According to MACE-MPA-0 (machine-learned potential), LaPdNiP2 (#119) has a mean atomic volume of 16.5 Å³/atom.
According to DFT (PBEsol), HgBe4S2Te3 (R3m) has a heat of formation of -0.40 eV per atom.
At the r2SCAN+D4 level, SrZnB2O5 (#5) shows a heat of formation of -2.64 eV per atom.
At the r2SCAN+rVV10 level, hexagonal Ni3Sn (+0.8% equibiaxial strain in (10-10)) shows a theoretical bandgap of 0.00 eV. As measured, unstrained Ni3Sn (P63/mmc) has a band gap of 0 eV (a metal, no gap).
At the vdW-DF-cx level, Ta2Co (#140) (remark: without LO-TO splitting) shows a top zone-centre optical mode of 343 cm^-1.
According to evGW@r2SCAN, C40 chromium disilicide (#180) has a theoretical bandgap of 0.54 eV. In experiments on CrSi2 (P6222), the band gap is 0.35 eV.
According to r2SCAN meta-GGA, Sr3Sc2O7 (#139) has a volumetric mass density of 4.445 g/cc, an average distance from each atom to its closest neighbor of 2.187 Å, a cell parameter a of 4.091 Å, a lattice parameter c of 20.74 Å and an average distance from the Sr site to the atoms in its nearest-neighbour shell of 2.814 Å.
According to CHGNet 0.3.0 (machine-learned potential), Sr2CoO3 (#71) has a lowest zone-center optical phonon frequency (negative if imaginary) of 88.89 cm^-1.
At the r2SCAN meta-GGA level, LiNbSeO6 (#146) shows a mean atomic volume of 10.4 Å³/atom.
According to DFT (PBEsol), Nb5In3 (#65) has a mean atomic volume of 18.6 Å³/atom.
At the r2SCAN meta-GGA level, MgLa2Y (#99) shows a heat of formation of -0.04 eV per atom.
At the Tersoff (force field) level, hexagonal-diamond germanium (#194) (+1.5% strain applied along the [1-100] axis) shows a mean atomic volume of 22.8 Å³/atom. In the lab, unstrained Ge (Fd-3m) shows a volume of 22.63 Å³/atom (diffraction).
According to HSE06 hybrid DFT, K3ClBr2 (#164) has a theoretical bandgap of 5.62 eV.
At the DFT (PBEsol) level, GaAlNP (#160) (+0.5% equibiaxial strain in (0001)) shows a mean atomic volume of 15.6 Å³/atom.
At the Hartree-Fock level, MgHgZnSe3 (P3m1) (remark: without LO-TO splitting) shows a top zone-centre optical mode of 300 cm^-1.
At the HSE06 hybrid DFT level, NiAs-type scandium monotelluride (-1.5% strain applied along the [11-20] axis) shows a theoretical bandgap of 0.00 eV.
According to DFT-LDA, Mg4InNbO8 (#216) has a mean atomic volume of 11.2 Å³/atom.
According to DFT (PBEsol), PtAg (#59) has a mean atomic volume of 15.8 Å³/atom.
At the r2SCAN+SOC level, B2 NiMn (+4.5% strain applied along the [001] axis) shows a net magnetic moment μ of 2.34 μ_B/atom.
At the DFT (PBEsol) level, Sc3Co2Zn (#123) (remark: doubtful) shows a maximum site-projected spin moment of 0.295 μB.
According to SevenNet-l3i5 (machine-learned potential), YScSb (#129) has a mean atomic volume of 25.9 Å³/atom.
At the CHGNet 0.3.0 (machine-learned potential) level, dinickel phosphide (#140) (pressure: 8 GPa) (remark: doubtful: it relaxed to a cell whose proportions differ from the given one's by over 8%) shows a mean atomic volume of 10.6 Å³/atom. Measurements on Ni2P (P-62m) at ambient pressure find a volume of 11.17 Å³/atom (diffraction).
At the AM05 level, PdIn (#198) shows a theoretical bandgap of 0.00 eV. As measured, PdIn (B2, Pm-3m) has a band gap of 0 eV (a metal, no gap).
According to DFT (PBEsol), PtAg2 (I4/mmm) has a mean density of states in a window of roughly ±0.2 eV centred on EF of 0.406 states/eV per atom, a mean carrier speed at the Fermi energy of 8.304 10⁵ m/s, a free-carrier plasma energy averaged over all directions of 7.275 eV, a bare in-plane plasma frequency ωp,ab of 7.759 eV, an intraband plasma energy for polarisation parallel to the c axis of 6.194 eV and an orientationally averaged ρλ figure of merit of 8.784 10⁻¹⁶ Ω m².
According to HSE06 hybrid DFT, triiron silicide (#225) (-2.4% strain applied along the [001] axis) has a mean density of states in a window of roughly ±0.2 eV centred on EF of 0.279 states/eV per atom, a near-EF spin polarization of -15.28 %, a maximum site-projected spin moment of 2.957 μB, a strain energy of -38.14 meV atom⁻¹ and an applied uniaxial stress (σ > 0 for tension) of 9.744 GPa. As measured, unstrained Fe3Si (DO3 ordered, Fm-3m) has an ordered moment of 1.35 μB (for Fe, polarized neutron diffraction).
At the HISS level, ordered Mg0.2Cd0.8Se0.4Te0.6 (#160) shows a theoretical bandgap of 1.53 eV.
At the r2SCAN meta-GGA level, TbTlSe2 (#166) shows a maximum site-projected spin moment of 5.943 μB.
At the DFT (PBEsol) level, Ba3Mn2O5 (#71) (remark: not the ground state) shows a mean density of states in a window of roughly ±0.2 eV centred on EF of 0.165 states/eV per atom, a near-EF spin polarization of -10.11 %, a G_VRH of 53.33 GPa, a Young's modulus E in the Hill approximation of 135.9 GPa, a maximum site-projected spin moment of 2.868 μB and a Poisson's ratio from the Hill-averaged bulk and shear moduli of 0.275.
At the r2SCAN meta-GGA level, ordered BaZn0.5Cd1.5AlSi (#5) shows a volumetric mass density of 5.475 g/cc, an average distance from each atom to its closest neighbor of 2.807 Å, a cell parameter a of 6.529 Å, a b of 11.23 Å, a lattice parameter c of 6.516 Å and a conventional-cell β of 90.05 degrees.
According to BEEF-vdW, ZrWCoSi2 (#119) has a mean density of states in a window of roughly ±0.2 eV centred on EF of 0.884 states/eV per atom, a near-EF spin polarization of -27.46 %, a G_VRH of 55.67 GPa, a Young's modulus E in the Hill approximation of 151.2 GPa, an elastic constant C11 of 213.9 GPa and an elastic constant C12 of 159.3 GPa.
At the r2SCAN+D3(BJ) level, Ba3La2Y2O9 (#146) (remark: doubtful: it includes the strain energy of another functional's geometry) shows a ΔE_mix vs. R3 Ba3Y4O9 and R3 Ba3La4O9 of -5.260 meV atom⁻¹.
At the HSE06 hybrid DFT level, CaCo2SiSb (#107) ((001)-plane biaxial strain: +2.4%, cell clamped out of plane) shows a lowest zone-center optical phonon frequency (negative if imaginary) of 160.3 cm^-1.